DFT results

Q: What does PBE give for Nb4TcRu3 (Im-3m)?
A: The ΔEf is -0.2 eV per atom.

Task: estimate the PBE result for Ta2V3Al15 (I4/mmm).
Answer: ΔEf -0.3 eV per atom

Q: What does PBE give for CoCl2 (P21/c)?
A: The ΔEf is -0.4 eV per atom.
When CoCl2 (R-3m) is measured, the formation enthalpy is -313 kJ/mol (298 K, assessed thermochemical data).

Q: What does r2SCAN give for LaRhPtGeSi (P4/nmm, no. 129)?
A: The ΔEf is -1.1 eV per atom.

Task: estimate the PBE result for LuYCl6 (C2).
Answer: ΔEf -2.3 eV per atom

Q: What does r2SCAN+U give for MnRhO3 (Pna21)?
A: The ΔEf is -1.5 eV per atom.

Task: estimate the r2SCAN result for Re5Ru2B4 (R-3m).
Answer: ΔEf -0.2 eV per atom

Task: estimate the r2SCAN+U+rVV10 result for SrCrTeO6 (C2, no. 5).
Answer: ΔEf -2.1 eV per atom

Task: estimate the r2SCAN result for WBeB2 (Cmcm).
Answer: ΔEf -0.1 eV per atom

Task: estimate the r2SCAN result for La2Hf4O11 (Cm, no. 8).
Answer: ΔEf -3.8 eV per atom

Q: What does r2SCAN+rVV10 give for RbMgP (P4/nmm, no. 129)?
A: The ΔEf is -0.8 eV per atom.

Task: estimate the r2SCAN+U+rVV10 result for K3Cr4F12 (P2/c, no. 13).
Answer: ΔEf -2.9 eV per atom

Q: What does r2SCAN give for SrAuN (C2/m, no. 12)?
A: The ΔEf is -0.6 eV per atom.

Task: estimate the r2SCAN result for Sc5Hf5Co2Ni7 (P1).
Answer: ΔEf -0.4 eV per atom

Q: What does r2SCAN+U give for CrRuO4 (I41md)?
A: The ΔEf is -1.7 eV per atom.

Task: estimate the r2SCAN+U result for MnF3 (manganic fluoride) (C2/m, no. 12).
Answer: ΔEf -2.7 eV per atom
As measured, MnF3 (C2/c) has a formation enthalpy of -1071 kJ/mol (298.15 K).

Q: What does r2SCAN give for EuPtBi (P6_3/mmc, no. 194)?
A: The ΔEf is -0.8 eV per atom.

Q: What does r2SCAN give for Ti4FeCd (P4/mmm, no. 123)?
A: The ΔEf is -0.1 eV per atom.

Q: What does r2SCANh give for Li4AuCl5 (P-31m)?
A: The ΔEf is -1.7 eV per atom.

Task: estimate the HSE06 result for LiCaAlF6 (lithium calcium aluminium fluoride) (P312, no. 149).
Answer: ΔEf -3.7 eV per atom

Task: estimate the r2SCAN+rVV10 result for CsAuP (Cmce, no. 64).
Answer: ΔEf -0.6 eV per atom

Q: What does PBE give for UHgP (P6_3/mmc, no. 194)?
A: The ΔEf is 0.0 eV per atom.

Q: What does r2SCAN give for CaFe2Ni3 (P6/mmm, no. 191)?
A: The ΔEf is -0.1 eV per atom.

Q: What does r2SCANh give for Hf3TiO8 (P2, no. 3)?
A: The ΔEf is -3.7 eV per atom.